Calculated properties

| compound | symmetry | system | theory | result | measured |
|---|---|---|---|---|---|
| (2 0 1̄) Ti₄GeSi₇ surface | P1̄ | - | r2SCAN meta-GGA | WF 4.5 eV | - |
| HfIr3 | Pm-3m | (211) surface | r2SCAN meta-GGA | surface energy per unit area 3.0 J m-2 | - |
| (1 0 2) chalcopyrite magnesium germanium arsenide surface | - | - | r2SCAN meta-GGA | r2SCAN E_ads(H₂, molecular) -0.11 eV | - |
| Na₃TlBr₆ | P2₁/c | - | HSE06 hybrid DFT | calculated minimum direct band gap 2.69 eV | - |
| double perovskite Ca₂InOsO₆ | - | - | r2SCAN meta-GGA | calculated E_g 1.2 eV | - |
| BiPdSe | P213 | (100) surface | BEEF-vdW, on RPBE's structures | adsorption energy ΔE_O calculated with the BEEF-vdW functional 1.54 eV; E_ads of CO (BEEF-vdW) -0.50 eV; BEEF-vdW adsorption energy difference E_ads(O) − E_ads(CO) 2.04 eV | - |
| orthorhombic iridium monosilicide | - | dilute Pd solute | r2SCAN meta-GGA | solution energy of Pd -0.85 eV; E_sol(Pd) at the solubility limit -0.10 eV; lattice volume change per dissolved palladium atom 0.8 Å3; E_bind(Pd–vac) -0.19 eV | - |
| Al₄AsP₃ | Amm2 | - | r²SCAN+rVV10 | bulk modulus 88 GPa | - |
| Ti₆PdZn | Pm3̄ | - | r2SCAN meta-GGA | bulk modulus 127 GPa | - |
| ZnGaPS | Pmm2 | - | HSE06+D3 | cell volume per atom 20 Å³ per atom | - |
| Hf3FeSi3 | C2/m | - | r2SCAN meta-GGA | cell volume per atom 16 Å³ per atom | - |
| MnGa₂ | P4/mmm | - | r²SCAN+rVV10 | energy relative to competing phases 23 meV/atom; cohesive energy per atom 3.35 eV per atom; DOS(E_F) 0.31 per eV per atom | - |
| (0001) LaPdCu surface | P6̄2m | - | the study of adsorption in the RPA (on RPBE's orbitals and structures) | random-phase approximation (RPA) energy of atop-bound H minus that at its lowest-energy alternative site 0.78 eV | - |
| cesium pentafluorotellurate(IV) | Pnma | (1 1 0) surface | r²SCAN+rVV10 | surface energy per unit area 0.2 J m-2 | - |
| Cu₂HgSnTe₄ | I4̄ | - | r²SCAN+rVV10 | ΔE_f -0.2 eV per atom | - |
| chromium silicon telluride | R3̄ | - | r2SCAN meta-GGA | bulk modulus 22 GPa | bulk modulus 37 GPa |